With DFT-PBEsol, we obtain for TaTiW2 [Pmma] (4 + 4 superlattice) a N(E) within ~0.4 eV of EF of 1.110 states/eV per atom.
With DFT (r2SCAN), we obtain for Zn4Ga2MgAl [C2/m] (SL with (m, n) = (2, 2)) a theoretical density of 5.852 g/cc.
With B1WC, we obtain for ScN [P42/mnm] a lowest photon energy hν with α ≥ 10 μm⁻¹ of 4.198 eV, an optical reflectivity at a wavelength of 589 nm of 17.58 %, a refractive index n (λ = 589 nm) of 2.444, an extinction coefficient k at 589 nm of 0.000, a refractive index n (λ = 193 nm) of 2.450 and an extinction coefficient k at 193 nm of 1.589. In experiments on ScN (Fm-3m), the refractive index is 2.46.
Calculations on SrPb2 [P-3m1] with DFT (r2SCAN) yield an elastic stiffness constant C44 of 22.12 GPa, a ν_VRH of 0.297, a polycrystalline longitudinal sound velocity of 2.624 km/s, a polycrystalline shear wave velocity of 1.410 km/s and a Debye temperature (elastic) of 143.2 K.
Calculations on NbMoAs2 [C2] (SL with (m, n) = (3, 3)) with WC yield a N(E) within ~0.4 eV of EF of 0.533 states/eV per atom.
Calculations on Hg2SeS [P-4m2] (3 + 3 superlattice) with CHGNet 0.3.0 (machine-learned potential) yield a B0 of 47 GPa.
With DFT-PBEsol, we obtain for TiTaCo [Fmmm] an E_form of -0.3 eV atom⁻¹.
With DFT-PBEsol, we obtain for HfFeAg4 [F-43m] a volume per atom of 17 Å^3/atom.
With rMS-RPBEl, we obtain for HfZrCoNi [Amm2] a calculated bandgap of 0.0 eV.
With DFT (r2SCAN), we obtain for CaAuBi [P63mc] a volume per atom of 26 Å^3/atom. Experimentally, CaAuBi (F-43m) has a volume of 26.80 Å³/atom (diffraction).
With hybrid DFT (HSE06), we obtain for Hf4Os2Al3In3 [P-3m1] (2 + 2 superlattice) a N(E) within ~0.4 eV of EF of 0.480 states/eV per atom.
Calculations on Rb2KCu3AsP [R3m] with hybrid DFT (HSE06) yield a calculated bandgap of 2.1 eV.